Computed values

Task: estimate the SCAN+rVV10 result for rhenium triboride (ReB3) [No. 166] (+3% biaxial strain in the (0001) plane).
Answer: atomic volume 9.3 Å³/atom

Q: What does HSE06 hybrid DFT give for Y3Fe2B2N3 [No. 139] (spins ferromagnetic)?
A: The calculated band-gap energy is 0.00 eV.

Q: What does vdW-DF-cx give for HfTaW2C4 [No. 12] (+1.6% biaxial strain in the (001) plane)?
A: The electronic DOS in a window of about ±0.2 eV centered on the Fermi energy is 0.244 states/eV per atom.

Q: What does GGA-PBEsol give for Ge5SnS5Se [No. 6]?
A: The calculated band-gap energy is 0.00 eV.

Q: What does PET-OMat-S (machine-learned potential) give for SrRuFeP2 [No. 119]?
A: The lowest ω_opt(Γ) (< 0 if imaginary) is 99.71 cm⁻¹.

Q: What does r2SCAN meta-GGA give for CaLaMn4Ge4 [No. 123] (remark: doubtful)?
A: The incompressibility is 73 GPa.

Q: What does rev-vdW-DF2 give for vanadium(IV) sulfide (VS2) [No. 205]?
A: The atomic volume is 16.6 Å³/atom.

Task: estimate the BEEF-vdW result for rutile VO2 [P42/mnm] (+1.5% shear strain between [001] and [100]).
Answer: net magnetic moment μ 0.33 μ_B/atom

Q: What does r²SCAN+rVV10 give for GaAl5N5Sb [P3m1] (+1.5% biaxial strain in the (0001) plane)?
A: The atomic volume is 13.4 Å³/atom.

Q: What does GGA-PBEsol give for TaVSi6C8 [No. 6] (+1.5% uniaxial strain along [100])?
A: The atomic volume is 11.1 Å³/atom.

Q: What does r2SCAN meta-GGA give for Mg2Cd3Se3Te2 [No. 160] (-4.5% biaxial strain in the (10-10) plane, other dimensions held)?
A: The average electron effective mass is 0.14 m₀.

Task: estimate the HSE06 hybrid DFT result for Sb2S2Se [No. 71] (remark: doubtful).
Answer: calculated minimum direct energy gap 0.339 eV and median energy of optical transitions 2.184 eV
As measured, Sb2S2Se (alloy, Pnma) has a band gap of 1.42 eV (film, optical transmission).

Q: What does DFT-LDA give for MgSc2ZrO [No. 123] (remark: doubtful: it includes the strain energy of another functional's geometry)?
A: The heat of formation is -1.37 eV atom⁻¹.

Task: estimate the GGA-PBEsol result for LiLaO2 [No. 166].
Answer: atomic volume 14.0 Å³/atom

Task: estimate the GGA-PBEsol result for Mg2Cd5STe6 [No. 8] (-2% uniaxial strain along [010]).
Answer: atomic volume 31.9 Å³/atom

Task: estimate the r2SCAN meta-GGA result for Sc2Y2GaN5 [R-3m] (on the lattice of Sc2In2GaN5).
Answer: C33 460.1 GPa, C44 145.3 GPa, polycrystalline Poisson's ratio ν (Hill average) 0.269, polycrystalline longitudinal sound velocity 8.579 km s⁻¹, polycrystalline transverse sound velocity 4.819 km s⁻¹ and Debye temperature ΘD from the average sound velocity 708.1 K